formula, space group, case, functional, computed minimum vertical band gap [eV], measured
ZrSe2, -, nanosheet, LDA+SOC, 0.853, -
InAl2As3, "P3m1, trigonal", -, WC, 0.775, -
AsSb3Se3Te3, "Cm, monoclinic", -, revTPSS, 0.293, -
NaCaBO3, "C2/c, monoclinic", -, GGA-PBEsol, 3.104, -
ZnTe, -, "ε_[110] = -4.5%, uniaxial", GGA-PBEsol, 1.036, "unstrained ZnTe (zincblende, F-43m): band gap = 2.3 eV"
Ga4PAs3, Pmm2, -, GW (G0W0@PBE), 1.605, "Ga4PAs3 (alloy, F-43m): band gap = 1.72 eV (film, photoluminescence)"
HgCl2, P42/nmc, -, GW (G0W0@PBE), 2.932, HgCl2 (Pnma): band gap = 4.4 eV
ZnO, P63/mmc, -, DFT-LDA, 0.645, ZnO (P63mc): band gap = 3.2 eV (bulk)
Sr2ZrHfO6, Amm2, at 6 GPa, GW (G0W0@PBE), 5.477, -
BaSb2O6, P-31m, "+2.4% biaxial strain in the (0001) plane, other dimensions held", GGA-PBE, 2.584, -
InCl, "Cmcm, orthorhombic", "ε_[010] = +1.2%, uniaxial", LDA+SOC, 1.050, -
Zn2SSe, "P3m1, trigonal", "+1.5% (0001) biaxial strain, out-of-plane dimension fixed", DFT-LDA, 1.419, -
YScInN3, "I4mm, tetragonal", (100) plane strained biaxially by -3%, DFT-LDA, 0.412, -
LiH2OCl, "Cmcm, orthorhombic", (100) plane strained biaxially by -0.75%, HSE, 6.854, -
MgCdS2, "R-3m, rhombohedral", "ε_[11-20] = -1.6%, uniaxial", HSE06@PBE, 2.551, -
MgCd3F8, Immm, on the lattice of MgMn3F8, HSE, 5.803, -